First-principles data

Calculations on Na2TaNbO6 (R3) with DFT (r2SCAN) yield an electron effective mass m* of 0.64 m0.

With DFT (LDA), we obtain for YBaCuFeO$_{5}$ (P4mm) (+1.5% strain applied along the [001] axis) a cell length a of 3.810 Å, a c-axis lattice parameter of 7.472 Å, a mass per unit volume of 6.517 g/cm³, a mean NN distance of 2.039 Å, a minimum first-shell coordination distance d$_{min}$ of Fe of 1.838 Å and a longest Fe–X distance (X = first-shell neighbor) of 1.938 Å. In the lab, unstrained YBaCuFeO5 (oxygen-deficient perovskite, tetragonal, P4mm) shows a = 3.893 Å (neutron powder diffraction).

Calculations on ordered Ba$_{0.5}$Sr$_{0.5}$TiO$_{3}$ (Fm$\bar{3}$m) (uniaxial strain ∥ [110]: +1%, transverse dimensions constant) with DFT (r2SCAN) yield an E(ε) − E(0) of 1.147 meV/atom and a uniaxial stress (tension positive) of 3.384 GPa.

Calculations on GaAl$_{2}$PAs$_{2}$ (P3m1) (-1.5% strain applied along the [0001] axis) with GFN1-xTB (tight binding) yield an atomic volume of 21.9 Å³/atom.

Calculations on InAlO$_{3}$ (R3m) with DFT (r2SCAN) yield a theoretical VBM–CBM gap of 2.89 eV.

Calculations on CSi$_{5}$ (P31m) with PET-OMat-S (machine-learned potential) (remark: without LO-TO splitting) yield a maximum zone-center phonon frequency (no LO-TO splitting) of 692 1/cm.

Calculations on AgH$_{2}$N (I$\bar{4}$) (at 2 GPa) with optB88-vdW yield an atomic volume of 10.3 Å³/atom.

With DFT (r2SCAN), we obtain for bcc Fe (Im$\bar{3}$m) an electronic DOS in a window of about ±0.2 eV centered on the Fermi energy of 0.737 states/eV per atom, an average Fermi velocity of 4.467 10⁵ m/s, a spin polarization ratio near the Fermi energy of -66.53 % and a maximum local spin moment of 2.778 μ_B. As measured, it has an ordered moment of 2.2 μB (for Fe, by neutron scattering).

With DFT (LDA), we obtain for a 2D form of FePTe$_{3}$ (uniaxial strain of +4% in the sheet plane, transverse to the shortest primitive vector, no Poisson relaxation) (remark: doubtful: the gap is so narrow that the bands may be crossed or inverted) a theoretical E$_{g}$^dir of 0.218 eV.

Calculations on Ga4TeSeS2 (P3m1) with PBE+D3(BJ) yield a formation enthalpy of -0.54 eV/atom.

With DFT-PBE, we obtain for Cs$_{2}$SnClI$_{5}$ (I4mm) (at 1 GPa) (remark: without LO-TO splitting) a maximum zone-center phonon frequency (no LO-TO splitting) of 249 1/cm.

With DFT-PBEsol, we obtain for TaNbC2 (Pmma) an electronic DOS in a window of about ±0.2 eV centered on the Fermi energy of 0.385 states/eV per atom, a polycrystalline shear modulus in the Voigt-Reuss-Hill approximation of 156.9 GPa, a VRH Young's modulus of 405.9 GPa, a Poisson's ratio from the Hill-averaged bulk and shear moduli of 0.293, a longitudinal sound velocity v$_{l}$ (polycrystalline) of 6.895 km s⁻¹ and a v$_{t}$ (polycrystal) of 3.729 km s⁻¹.

Calculations on ordered ZrS$_{1.5}$Te$_{0.5}$ (P3m1) with PBE+D3(BJ) yield a formation enthalpy of -1.46 eV/atom.

Calculations on Pb$_{2}$HgB$_{2}$O$_{6}$ (R$\bar{3}$m) with DFT-PBE yield an electron effective mass m* of 0.40 m0.

Calculations on AgNbWO6 (R3) with PBE0@PBE yield a theoretical E$_{g}$^dir of 4.502 eV.

With DFT-PBEsol, we obtain for PtPb (P63/mmc) a lowest Γ-point phonon frequency excluding acoustic modes (imaginary reported as negative) of 73.61 1/cm.

Calculations on ordered Sn$_{0.1}$Si$_{0.4}$Ge$_{0.5}$ (Cm) with PET-OMat-S (machine-learned potential) yield a bulk modulus B of 65 GPa.

With DFT-PBE, we obtain for YGaO$_{3}$ (I4/mcm) (at 9 GPa) a cell length a of 5.312 Å, a c-axis lattice parameter of 7.625 Å, a mass per unit volume of 6.379 g/cm³, a mean NN distance of 2.010 Å and a mean distance d$_{avg}$ of the 4 nearest atoms from the Y site of 2.323 Å.

Calculations on CuPt-ordered GaP$_{0.5}$As$_{0.5}$ (+1% strain applied along the [11$\bar{2}$0] axis) with GFN1-xTB (tight binding) yield a lowest Γ-point phonon frequency excluding acoustic modes (imaginary reported as negative) of 58.49 1/cm.

Calculations on TlNaH2O2 (Pm) with DFT-PBEsol yield an electron effective mass m* of 0.59 m0.

With DFT-PBE, we obtain for PbFCl-type LaOCl (-1.5% biaxial strain parallel to (001)) a lattice strain Δd/d$_{0}$ of the (001) planes of 2.048 %.

Calculations on Ga7P5As2 (R3m) (+3% biaxial strain in the (10-10) plane) with DFT-PBE yield a theoretical VBM–CBM gap of 0.43 eV.

Calculations on 2H-SnS2 (P-3m1) (+1% biaxial strain in the (0001) plane) with vdW-DF-cx yield a theoretical E$_{g}$^dir of 1.032 eV. Measurements on unstrained SnS2 (P-3m1) find a smallest direct gap of 2.88 eV (optical measurement).

With DFT (r2SCAN), we obtain for W$_{3}$Pt$_{2}$Si$_{4}$ (C2/m) an electronic DOS in a window of about ±0.2 eV centered on the Fermi energy of 0.450 states/eV per atom.

With PBE0@PBE, we obtain for wurtzite BP (P6$_{3}$mc) a theoretical VBM–CBM gap of 2.29 eV. As measured, BP (adamantine, F-43m) has a band gap of 2.0 eV (300 K).

Calculations on TaNbCN (R3m) with DFT-PBE yield an electronic DOS in a window of about ±0.2 eV centered on the Fermi energy of 0.294 states/eV per atom and an average Fermi velocity of 7.918 10⁵ m/s.

With DFT-PBEsol, we obtain for CsNiCl3 (P63/mmc) (+2.4% uniaxial strain along [0001], other dimensions held) a theoretical VBM–CBM gap of 0.91 eV. In experiments on unstrained CsNiCl3 (P63/mmc), the optical gap is 3.51 eV (powder, diffuse reflectance).

Calculations on ordered Cd$_{0.5}$Zn$_{0.5}$Te (R3m) with DFT-PBE yield a harmonic average of the effective mass of holes over crystal directions of 0.152 m0.

Calculations on cubic BaTiO3 (Pm-3m) (-0.8% biaxial strain in the (001) plane) with DFT (r2SCAN) yield an E(ε) − E(0) of 1.811 meV/atom and an average in-plane stress (σ$_{xx}$ + σ$_{yy}$)/2 (tensile > 0) of -2.895 GPa.

With DFT (LDA), we obtain for ordered Si$_{0.5}$Ge$_{0.5}$ (P$\bar{6}$m2) an atomic volume of 21.1 Å³/atom.

Calculations on cubic CsPbF3 (Pm-3m) (-1.5% biaxial strain in the (001) plane) with PBE+D3 yield a theoretical VBM–CBM gap of 2.69 eV.

Calculations on GeTe (F$\bar{4}$3m) with rVV10 yield an atomic volume of 38.8 Å³/atom. Experimentally, GeTe (Fm-3m) has a volume of 27.16 Å³/atom (diffraction).